Computed values

tetragonal pentatantalum trisilicide | GGA-PBE | E_f: -0.61 eV per atom [expt.: formation enthalpy = -76 kcal/mol (298 K)]
eskolaite (chromium(III) oxide) | r²SCAN+U | average volume per atom: 9.7 Å³ per atom [expt.: volume = 9.64 Å³/atom (diffraction)]
Cu2CdSiS4 (space group Pmn21) | LAK | length of lattice vector a: 7.726 Å | unit-cell parameter b: 6.555 Å | c lattice constant: 6.333 Å [expt.: a = 7.609, b = 6.481, c = 6.249 Å (single crystal, 296 K, single-crystal XRD, on the paper's own axes)]
Ruddlesden-Popper Ba₃Zr₂S₇ (space group P4₂/mnm, no. 136) | r²SCAN0 | calculated Eg: 2.48 eV [expt.: band gap = 1.28 eV (single crystal, 295 K, photoluminescence peak)]
Na₃Li(SO₄)₂·6H₂O (space group R3c, no. 161) | rVV10 | bulk modulus B0: 36 GPa
Ca2Fe2O5 (space group Pnma) | RPBE | site-resolved spin magnetic moment of Fe: 3.56 μ_B [expt.: ordered moment = 4.5 μB (for Fe, 4.2 K)]
Ti₂AlC MAX phase (space group P6₃/mmc, no. 194) | optB88-vdW | average volume per atom: 13.9 Å³ per atom
Nb₃Se₅Cl₇ (space group P2₁/m, no. 11) | PBE0 (remark: it relaxed far from the starting structure) | calculated Eg: 2.99 eV [expt.: band gap = 1.49 eV (monoclinic, 300 K)]